How well do first-principles methods describe MnGa4 (Im-3m)?

### Band gap
| source | value | notes |
|---|---|---|
| r2SCAN meta-GGA | 0.00 eV | calculated |
| rMS-RPBEl | 0.00 eV | calculated |
| DFT-LDA | 0.00 eV | calculated |
| HSE06 hybrid DFT | 0.00 eV | calculated |
| TM | 0.00 eV | calculated |
| PBEsol+SOC | 0.00 eV | calculated |
| WC | 0.00 eV | calculated |
| DFT (PBEsol) | 0.00 eV | calculated |
| OFR2 | 0.00 eV | calculated |
| PBE+rVV10L | 0.00 eV | calculated |
| DFT (PBE) | 0.00 eV | calculated |
| HISS | 0.00 eV | calculated |
| RPBE | 0.00 eV | calculated |
| MS2 | 0.00 eV | calculated |
| measured | 0 eV | a metal, no gap |

### Lattice constant a
| source | value | notes |
|---|---|---|
| HSE06 hybrid DFT | 5.658 Å | calculated |
| MS2 | 5.536 Å | calculated |
| HSEsol | 5.576 Å | calculated |
| DFT-LDA | 5.45 Å | calculated |
| PBE0 | 5.641 Å | calculated |
| r2SCAN+D4 | 5.543 Å | calculated |
| vdW-DF3-opt2 | 5.568 Å | calculated |
| LAK | 5.716 Å | calculated |
| r2SCAN meta-GGA | 5.572 Å | calculated |
| DFT (PBE) | 5.611 Å | calculated |
| DFT (PBEsol) | 5.518 Å | calculated |
| r2SCAN0 | 5.657 Å | calculated |
| r2SCAN+rVV10 | 5.548 Å | calculated |
| HSE06+D3 | 5.561 Å | calculated |
| measured | 5.596 Å | cubic PtHg4 type, 300 K, powder X-ray diffraction |

### Debye temperature
| source | value | notes |
|---|---|---|
| r2SCAN meta-GGA | 409 K | calculated |
| optB86b-vdW | 408 K | calculated |
| vdW-DF2 | 345 K | calculated |
| MS2 | 420 K | calculated |
| AM05 | 422 K | calculated |
| DFT (PBEsol) | 423 K | calculated |
| HSE06 hybrid DFT | 374 K | calculated |
| DFT (PBE) | 403 K | calculated |
| rev-vdW-DF2 | 404 K | calculated |
| optB88-vdW | 393 K | calculated |
| revPBE | 394 K | calculated |
| PBE+D3 | 419 K | calculated |
| LAK | 379 K | calculated |
| DFT-LDA | 434 K | calculated |
| measured | 389 K | cubic PtHg4 type, calorimetric, relaxation calorimetry |